DFT results

Q: What does DFT (PBEsol) give for the point defect Ag(Co) (16-fold site) in cubic Co [#227] (substitution level 1/24)?
A: The average DOS within approximately ±0.4 eV of the Fermi level is 1.229 states/eV per atom, the spin polarisation of the electronic states near the Fermi level is -66.13 %, the total magnetization of the cell is 39.01 μB and the highest spin magnetic moment among all atomic sites is 1.774 μB.

Task: estimate the DFT (PBEsol) result for RbAgF3 [I4/mcm].
Answer: average DOS within approximately ±0.4 eV of the Fermi level 0.255 states/eV per atom

Task: estimate the TPSS result for trigonal NbMoAs2 [#164].
Answer: average DOS within approximately ±0.4 eV of the Fermi level 0.462 states/eV per atom

Task: estimate the SCAN result for Mn substituting for Ni in PtNiAl3 [P3m1] (1 in 6).
Answer: average DOS within approximately ±0.4 eV of the Fermi level 0.270 states/eV per atom, spin polarisation of the electronic states near the Fermi level -16.99 %, total magnetization of the cell 3.324 μB and highest spin magnetic moment among all atomic sites 3.313 μB

Task: estimate the DFT (PBEsol) result for the point defect Zn(Ni) (site 3 of 3) in monoclinic PdNi3Si4 [#6] (16.7% Zn-doped).
Answer: average DOS within approximately ±0.4 eV of the Fermi level 0.331 states/eV per atom

Q: What does vdW-DF-cx give for Mo substituting for Zr in ZrTi3N4 [Pm-3m] (1 in 4)?
A: The average DOS within approximately ±0.4 eV of the Fermi level is 0.439 states/eV per atom.

Task: estimate the DFT (r2SCAN) result for orthorhombic TiWGe2Si2 [#22].
Answer: average DOS within approximately ±0.4 eV of the Fermi level 0.357 states/eV per atom

Q: What does DFT (PBEsol) give for tetragonal RhCd2 [#123] (biaxially strained by -0.8% in the (001) plane)?
A: The average DOS within approximately ±0.4 eV of the Fermi level is 0.381 states/eV per atom.

Q: What does WC give for the neutral point defect V(Ti) in CsCl-type TiFe (32-atom supercell)?
A: The average DOS within approximately ±0.4 eV of the Fermi level is 0.526 states/eV per atom.

Q: What does revTPSS give for Heusler-type Mn3Si (remark: doubtful)?
A: The average DOS within approximately ±0.4 eV of the Fermi level is 0.782 states/eV per atom and the spin polarisation of the electronic states near the Fermi level is -5.02 %.

Task: estimate the DFT (PBE) result for the neutral point defect Pt(Si) (6-fold site) in hexagonal Pt2Si3 [#194] (30-atom supercell).
Answer: average DOS within approximately ±0.4 eV of the Fermi level 0.307 states/eV per atom

Q: What does DFT (PBE) give for the point defect Nb(Mo) in hexagonal MoSiC2 [#186] (25% Nb-doped)?
A: The average DOS within approximately ±0.4 eV of the Fermi level is 0.431 states/eV per atom.

Q: What does rSCAN give for Hf substituting for La in CsCl-type LaHg [Pm-3m] (1 in 16) (remark: doubtful)?
A: The average DOS within approximately ±0.4 eV of the Fermi level is 1.070 states/eV per atom.

Task: estimate the vdW-DF-cx result for the point defect Sn(Al) (11-fold site) in trigonal Pt2Al3 [#164] (-0.8% biaxial strain in the (0001) plane, 1/27 doping).
Answer: average DOS within approximately ±0.4 eV of the Fermi level 0.178 states/eV per atom

Q: What does r²SCAN+SOC give for a neutral Si vacancy (next to 5 Si and 5 W) in TaW2Si6 [C2/m] (27-atom cell)?
A: The average DOS within approximately ±0.4 eV of the Fermi level is 0.303 states/eV per atom.

Task: estimate the rev-vdW-DF2 result for the neutral point defect Te(Se) (next to 3 Mo) in trigonal MoTiSe2Te2 [#156] (24-atom supercell).
Answer: average DOS within approximately ±0.4 eV of the Fermi level 0.465 states/eV per atom

Task: estimate the r²SCAN+D3(BJ) result for the point defect Nb(Ta) (8-fold site) in tetragonal Ta2Se [#129] (substitution level 1/16).
Answer: average DOS within approximately ±0.4 eV of the Fermi level 0.515 states/eV per atom

Task: estimate the DFT (PBEsol) result for the neutral point defect V(W) in tetragonal WGeSi [#107] (27-atom supercell).
Answer: average DOS within approximately ±0.4 eV of the Fermi level 0.200 states/eV per atom

Task: estimate the rVV10 result for Cr3Si-type Nb3Al.
Answer: average DOS within approximately ±0.4 eV of the Fermi level 1.283 states/eV per atom

Task: estimate the DFT (PBEsol) result for tetragonal NiFe [#99].
Answer: average DOS within approximately ±0.4 eV of the Fermi level 0.914 states/eV per atom, spin polarisation of the electronic states near the Fermi level -37.44 % and highest spin magnetic moment among all atomic sites 2.662 μB
When NiFe (alloy, Fm-3m) is measured, the ordered moment is 2.6 μB (for Fe, neutron diffuse scattering).

Task: estimate the DFT (PBEsol) result for Ge3C [Cm] (remark: doubtful: it relaxed to a cell whose proportions differ from the given one's by over 8%).
Answer: average DOS within approximately ±0.4 eV of the Fermi level 0.178 states/eV per atom

Q: What does DFT (PBEsol) give for the point defect Ta(Nb) in rhombohedral Hf2Ti2NbN5 [#160] (substitution level 1/4)?
A: The average DOS within approximately ±0.4 eV of the Fermi level is 0.380 states/eV per atom.

Task: estimate the DFT (PBE) result for trigonal Pb3C2Ge [#156].
Answer: average DOS within approximately ±0.4 eV of the Fermi level 0.251 states/eV per atom

Q: What does SCAN give for the neutral point defect V(Ti) (site 2 of 4) in orthorhombic ordered Hf0.125Ti0.875Si [#69] (32-atom supercell)?
A: The average DOS within approximately ±0.4 eV of the Fermi level is 0.546 states/eV per atom.

Q: What does DFT (PBEsol) give for trigonal Hf3ZrTi2C3N3 [#157]?
A: The average DOS within approximately ±0.4 eV of the Fermi level is 0.354 states/eV per atom and the mixing energy relative to HfZrCN and HfTiCN in the P3m1 structure is 14.80 meV atom⁻¹.

Task: estimate the DFT (PBE) result for tetragonal LaMnSi [#129].
Answer: average DOS within approximately ±0.4 eV of the Fermi level 0.818 states/eV per atom, spin polarisation of the electronic states near the Fermi level -46.00 % and highest spin magnetic moment among all atomic sites 1.956 μB
Measurements on it find an ordered moment of 3.27 μB (for Mn, at 1.4 K, by neutron diffraction, on a polycrystal).

Q: What does DFT (r2SCAN) give for trigonal VSi3C4 [#156]?
A: The average DOS within approximately ±0.4 eV of the Fermi level is 0.191 states/eV per atom, the spin polarisation of the electronic states near the Fermi level is 40.69 % and the highest spin magnetic moment among all atomic sites is 0.802 μB.

Q: What does DFT (PBE) give for TaNbVN3 [Amm2]?
A: The average DOS within approximately ±0.4 eV of the Fermi level is 0.157 states/eV per atom.

Task: estimate the DFT (PBE) result for cubic Zr3TaC4 [#221].
Answer: average DOS within approximately ±0.4 eV of the Fermi level 0.233 states/eV per atom

Q: What does PBE+D3(BJ) give for In2NAs [P-4m2] (remark: doubtful)?
A: The average DOS within approximately ±0.4 eV of the Fermi level is 0.147 states/eV per atom.

Q: What does optB88-vdW give for the point defect As(Ge) in trigonal GeSi4C [#156] (substitution level 1/4)?
A: The average DOS within approximately ±0.4 eV of the Fermi level is 0.121 states/eV per atom.

Q: What does DFT (PBE) give for the point defect Cd(Mg) (next to 3 Ge and 9 Mg) in rhombohedral Mg5Ge [#155] (substitution level 1/20) (remark: doubtful)?
A: The average DOS within approximately ±0.4 eV of the Fermi level is 0.452 states/eV per atom.